r2SCAN predicts that CaAu2Ga2 in I4/mmm has a colour CIELAB (L*) of 86, a colour CIELAB (a*) of 2, a colour CIELAB (b*) of 3 and a colour CIELAB (C*) of 3.

r2SCAN gives Ru2GaB in No. 63 an elastic constant (C44) of 126 GPa, an elastic constant (C55) of 123 GPa and an elastic constant (C66) of 134 GPa.

r²SCAN+U gives FeF2 in No. 61 a volume of 11.3 Å³ per atom. When FeF2 (P42/mnm) is measured, the volume is 12.17 Å³/atom (diffraction).

r2SCAN gives VFe4Pd15 in P4/mmm a nearest neighbours (Fe–Pd) of 2.73 Å, a nearest neighbours (Pd–Pd) of 2.73 Å and a nearest neighbours (V–Pd) of 2.73 Å.

r2SCAN gives CaCu3Al2 in P6/mmm (remark: metallic, and in good metals electrons carry most of the heat) a bulk over shear modulus of 1.76, a longitudinal sound speed of 5.75 km/s, a transverse sound speed of 3.27 km/s, a mean sound speed of 3.64 km/s, a Debye temperature of 429 K and a minimum lattice thermal conductivity of 1.1 W/(m K).

r2SCAN gives ZrTiAuIn in No. 99 a states at Fermi level with spin-orbit coupling of 0.73 per eV per atom.

r2SCAN predicts that CoPd2Se4 in No. 12 has a mean Bader charge (Co) of 0.58 e, a mean Bader charge (Pd) of 0.26 e and a mean Bader charge (Se) of -0.28 e.

r2SCAN predicts that SrCa in No. 123 has an interband ε2 (0.5 eV) of 38, an interband ε2 (0.75 eV) of 21, an interband ε2 (1 eV) of 19, an interband ε2 (1.25 eV) of 18, an interband ε2 (1.5 eV) of 9.8 and an interband ε2 (2 eV) of 3.7.

r²SCAN+rVV10 shifted to the HSE06 gap gives EuGeBr4 in No. 5 a refractive index at long wavelengths of 1.96, an electronic permittivity of 3.82, a refractive index at 589 nm of 2.02, a birefringence at long wavelengths of 0.088, a birefringence at 589 nm of 0.113 and an onset of direct absorption at 1 per μm of 2.71 eV.

r2SCAN predicts that Zr3Mn2Cu in No. 123 has an interband ε2 (3 eV) of 11 and an interband ε2 (5 eV) of 8.3.

r2SCAN predicts that KLi6SbO6 in R-3m has a field gradient Vzz (O) of 7.92 ×10²¹ V/m², a field gradient's asymmetry (O) of 0.18, a quadrupole coupling size (O) of 4.90 MHz and a highest NQR line (O) of 1.46 MHz.

r²SCAN+rVV10 gives C2H6AlCl3Se in No. 57 a hole mass (along b) of 1.1 m_e, a hole mass (along c) of 7.9 m_e and a hole mass (along a) of 8.7 m_e.